TaW (Imma)
functional: PET-MAD-S 1.6 (machine-learned potential)
Hill shear modulus: 70.30 GPa
VRH Young's modulus: 186.9 GPa
ν_VRH: 0.330
longitudinal wave velocity of the polycrystalline aggregate: 3.927 km/s
transverse elastic wave velocity in the polycrystal: 1.979 km/s
Debye temperature Θ_D from the average sound velocity: 257.6 K

BiP3Se2Te4 (Imm2)
functional: PBEsol
volume per atom: 24 Å³ per atom

C₃Ge₅ (P4̄3m)
functional: PET-OMat-S (machine-learned potential)
lowest ω_opt(Γ) (< 0 if imaginary): 135.7 1/cm

BrNZn₂ (P3m1)
functional: PBE+D3(BJ)
compression modulus: 48 GPa

CdGeO₇SiSn (P1), (001) plane strained biaxially by +2%
functional: PBE
cell length a: 4.908 angstrom
lattice parameter b: 5.658 angstrom
unit-cell edge length c: 5.499 angstrom
crystallographic density D_x: 5.092 g/cm^3
average nearest-neighbor distance: 1.786 angstrom
distance from oxygen to the closest atom in its first coordination shell: 1.636 angstrom

F₈PTa (Cmmm), under 1.5 GPa pressure
functional: PBE+D3(BJ)
remark: doubtful
conduction-band effective mass: 1.93 m_e

YNbO4 (P-4m2), at 15 GPa
functional: vdW-DF
remark: doubtful
conduction-band effective mass: 0.62 m_e

Bi₂FeO₆Ru (C2/m)
functional: r²SCAN
distance from iron to the closest atom in its first coordination shell: 1.970 angstrom
maximum first-shell bond length around iron: 2.008 angstrom

LaB6 (Pm-3m), at 5 GPa
functional: LDA
density of states N(E) averaged over approximately E_F ± 0.2 eV: 0.125 states/eV per atom

CdO₂Sn (P4mm)
functional: LDA
volume per atom: 16 Å³ per atom

TiSi (Cmmm), +1% biaxial strain in the (001) plane
functional: PBE
lowest ω_opt(Γ) (< 0 if imaginary): 128.0 1/cm

As₃In₆PSb₂ (P3m1), (0001) plane strained biaxially by -2.4%
functional: PBE+D4
calculated energy band gap: 0.0 eV

Cu₃F₁₂LiV₂ (Cmmm)
functional: r²SCAN
calculated E_CBM − E_VBM over the mesh k-points only (may exceed the true E_g, taken as 0 if below 0.1 eV): 0.00 eV

V2W5N7 (Amm2)
functional: r²SCAN
density of states N(E) averaged over approximately E_F ± 0.4 eV: 0.489 states/eV per atom

KNa₂S₃ (Amm2)
functional: PBE
direction-averaged hole mass m_h (harmonic mean): 1.429 m_e

As₂Cd₂Sr (P3̄m1), +3% uniaxial deformation along [11̄00]
functional: PBEsol
cell length a: 4.534 angstrom
unit-cell edge length c: 7.285 angstrom
crystallographic density D_x: 6.032 g/cm^3
average nearest-neighbor distance: 2.807 angstrom
distance from cadmium to the closest atom in its first coordination shell: 2.721 angstrom
maximum first-shell bond length around cadmium: 2.803 angstrom
experiment: unstrained As2Cd2Sr (P-3m1): a = 4.46, c = 7.42 Å

MgPb₃ (Pm3̄m)
functional: PBE
volume per atom: 29 Å³ per atom

HfSi₄Ti₃ (P2₁/m), -0.75% uniaxial deformation along [100]
functional: MACE-MPA-0 (machine-learned potential)
volume per atom: 15 Å³ per atom

CsRbF2 (P4/mmm)
functional: PBEsol
conduction-band effective mass: 0.42 m_e

CuGeS₅Sb₂ (P3m1), (0001) plane strained biaxially by -0.5%
functional: rev-vdW-DF2
volume per atom: 21 Å³ per atom

GeHfO₇Sc₂ (Cm), (001) plane strained biaxially by -1%
functional: r²SCAN
direction-averaged hole mass m_h (harmonic mean): 3.314 m_e
strain energy: 2.179 meV/atom
average in-plane stress (tensile positive): -2.369 GPa

SSeTeZn₃ (P3m1)
functional: r²SCAN
compression modulus: 62 GPa

WVO3F2 (Cmcm)
functional: PBE+U
magnetic moment: 0.4 μB per atom

In4AlSbAs4 (Cm)
functional: r²SCAN
ΔE_f: -0.4 eV atom⁻¹

Na₂NbO₆Ta (R3)
functional: PBE
conduction-band effective mass: 0.75 m_e

O₆PbSrV₂ (Amm2)
functional: PBE+U
largest local spin magnetic moment μ_spin: 1.010 μ_B

Pb2BiTaO6 (I4/m)
functional: PBE
direction-averaged hole mass m_h (harmonic mean): 0.460 m_e

GeSi₂ (P3̄m1)
functional: PBEsol
cell length a: 3.895 angstrom
unit-cell edge length c: 9.522 angstrom
crystallographic density D_x: 3.419 g/cm^3
average nearest-neighbor distance: 2.363 angstrom
distance from germanium to the closest atom in its first coordination shell: 2.388 angstrom
maximum first-shell bond length around germanium: 2.453 angstrom

CGeSi14 (P-42m)
functional: GFN1-xTB (tight binding)
compression modulus: 94 GPa

ThCr2Si2-type Co₂PrSi₂, (001) plane strained biaxially by -1.6%
functional: PBE
cell length a: 3.886 angstrom
average nearest-neighbor distance: 2.431 angstrom
distance from silicon to the closest atom in its first coordination shell: 2.279 angstrom
maximum first-shell bond length around silicon: 2.279 angstrom

AlGa (R3̄m), (101̄0) plane strained biaxially by -1.5%
functional: PBE
remark: doubtful
strain energy: 0.909 meV/atom

CrPtS₄ (P2/m), (100) plane strained biaxially by +3%
functional: vdW-DF-cx
magnetic moment: 0.4 μB per atom